With r2SCAN, we obtain for Y2Sc3Ni3 [Pbcm] (remark: the magnetic order is undecided) a site magnetic moment (max.) of 0.40 Bohr magnetons, a saturation magnetization of 0.07 T, an unsigned degree of spin polarisation at E_F of 3 % and an E(lowest non-FM order) − E(FM) of 0.0 meV per magnetic atom. With r2SCAN, we obtain for Mn7Ir2Ga [I41/amd] a site magnetic moment (max.) of 3.79 Bohr magnetons, a saturation magnetization of 0.00 T, an unsigned degree of spin polarisation at E_F of 0.00 % and an E(lowest non-FM order) − E(FM) of -270 meV per magnetic atom. With r²SCAN+rVV10, we obtain for Ag2CuSeO4 [Fmmm] a site magnetic moment (max.) of 0.54 Bohr magnetons, a saturation magnetization of 0.00 T, an unsigned degree of spin polarisation at E_F of 0.00 % and an E(lowest non-FM order) − E(FM) of -10 meV per magnetic atom. Calculations on MgTa2Mn [P4/nmm] with r2SCAN (remark: the magnetic order is undecided) yield a site magnetic moment (max.) of 0.08 Bohr magnetons, a saturation magnetization of 0.00 T, an unsigned degree of spin polarisation at E_F of 5 % and an E(lowest non-FM order) − E(FM) of 0.0 meV per magnetic atom. With r2SCAN, we obtain for ScGa4N5 [P3m1] (remark: the magnetic order is undecided) a site magnetic moment (max.) of 0.17 Bohr magnetons, a saturation magnetization of 0.00 T, an unsigned degree of spin polarisation at E_F of 0.00 % and an E(lowest non-FM order) − E(FM) of -2 meV per magnetic atom. Calculations on CaLa2IrO6 [P21/m] with r2SCAN (remark: the magnetic order is undecided) yield a site magnetic moment (max.) of 0.46 Bohr magnetons, a saturation magnetization of 0.00 T, an unsigned degree of spin polarisation at E_F of 0.00 % and an E(lowest non-FM order) − E(FM) of -2 meV per magnetic atom. Calculations on Cs2EuO2 [Pbcn] with r2SCAN yield a site magnetic moment (max.) of 6.48 Bohr magnetons, a saturation magnetization of 0.00 T and an E(lowest non-FM order) − E(FM) of -1 meV per magnetic atom. Calculations on VW2O6 [P42/mnm] with r²SCAN+U (remark: the magnetic order is undecided) yield a site magnetic moment (max.) of 1.76 Bohr magnetons, a saturation magnetization of 0.58 T, an unsigned degree of spin polarisation at E_F of 100 % and an E(lowest non-FM order) − E(FM) of 2 meV per magnetic atom. Calculations on BaScF [P4mm] with r2SCAN (remark: the magnetic order is undecided) yield a site magnetic moment (max.) of 0.55 Bohr magnetons, a saturation magnetization of 0.05 T, an unsigned degree of spin polarisation at E_F of 50 % and an E(lowest non-FM order) − E(FM) of -5 meV per magnetic atom. Calculations on CrNbSe4 [P3m1] with r²SCAN+rVV10 (remark: the magnetic order is undecided) yield a site magnetic moment (max.) of 2.67 Bohr magnetons, a saturation magnetization of 0.00 T, an unsigned degree of spin polarisation at E_F of 0.00 % and an E(lowest non-FM order) − E(FM) of 0.0 meV per magnetic atom. With r²SCAN+rVV10, we obtain for chromium(III) telluride [P63/mmc] a site magnetic moment (max.) of 3.22 Bohr magnetons, a saturation magnetization of 0.56 T, an unsigned degree of spin polarisation at E_F of 78 % and an E(lowest non-FM order) − E(FM) of 7.2 meV per magnetic atom. In the lab, Cr2Te3 (P-31c) shows an ordered moment of 2.1 μB (for Cr, neutron diffraction). In the lab, CrTe1.5 (alloy, P-31c) shows a saturation moment per atom of 0.72 μB (5 K, magnetisation isotherm). Calculations on Ba2Co6Pt3O14 [R-3m] with r²SCAN+U yield a site magnetic moment (max.) of 2.61 Bohr magnetons, a saturation magnetization of 0.00 T and an E(lowest non-FM order) − E(FM) of -26.8 meV per magnetic atom. Calculations on Cu2RhTiO6 [Ibca] with r2SCAN yield a site magnetic moment (max.) of 0.61 Bohr magnetons, a saturation magnetization of 0.00 T and an E(lowest non-FM order) − E(FM) of -7 meV per magnetic atom. With r2SCAN, we obtain for Cu3VO6 [C2/m] a site magnetic moment (max.) of 0.93 Bohr magnetons, a saturation magnetization of 0.44 T and an E(lowest non-FM order) − E(FM) of 1 meV per magnetic atom. With r2SCAN, we obtain for Cu3RuO5 [P21/c] a site magnetic moment (max.) of 0.91 Bohr magnetons, a saturation magnetization of 0.00 T and an E(lowest non-FM order) − E(FM) of -69 meV per magnetic atom. Calculations on CaFeScO4 [Pnma] with r²SCAN+U yield a site magnetic moment (max.) of 3.72 Bohr magnetons, a saturation magnetization of 0.00 T and an E(lowest non-FM order) − E(FM) of -7 meV per magnetic atom. With r²SCAN+rVV10, we obtain for MgCoS2 [Pna21] a site magnetic moment (max.) of 2.29 Bohr magnetons, a saturation magnetization of 0.00 T and an E(lowest non-FM order) − E(FM) of -86 meV per magnetic atom. With r²SCAN+U, we obtain for CuPtO2 [I4122] a site magnetic moment (max.) of 0.64 Bohr magnetons, a saturation magnetization of 0.00 T and an E(lowest non-FM order) − E(FM) of -13 meV per magnetic atom. Calculations on SrMoO2 [P4/mmm] with r²SCAN+U yield a site magnetic moment (max.) of 1.87 Bohr magnetons, a saturation magnetization of 0.00 T and an E(lowest non-FM order) − E(FM) of -458 meV per magnetic atom. Calculations on Sn2VO6 [Pmn21] with r²SCAN+U+rVV10 (remark: the magnetic order is undecided) yield a site magnetic moment (max.) of 0.83 Bohr magnetons, a saturation magnetization of 0.12 T and an E(lowest non-FM order) − E(FM) of 0.0 meV per magnetic atom. With r2SCAN, we obtain for CrFe4SiB2 [I4/mcm] a site magnetic moment (max.) of 2.13 Bohr magnetons, a saturation magnetization of 1.40 T, an unsigned degree of spin polarisation at E_F of 1 % and an E(lowest non-FM order) − E(FM) of 30.6 meV per magnetic atom. With r2SCAN, we obtain for Ba3IrO5 [C2/c] (remark: the magnetic order is undecided) a site magnetic moment (max.) of 0.47 Bohr magnetons, a saturation magnetization of 0.03 T and an E(lowest non-FM order) − E(FM) of 0.0 meV per magnetic atom. With r²SCAN+rVV10, we obtain for La2FeRhTe6 [P2/c] a site magnetic moment (max.) of 3.16 Bohr magnetons, a saturation magnetization of 0.00 T, an unsigned degree of spin polarisation at E_F of 0.00 % and an E(lowest non-FM order) − E(FM) of -63 meV per magnetic atom. Calculations on PbOs2O6 [P-31m] with r2SCAN yield a site magnetic moment (max.) of 1.14 Bohr magnetons, a saturation magnetization of 0.00 T and an E(lowest non-FM order) − E(FM) of -279 meV per magnetic atom.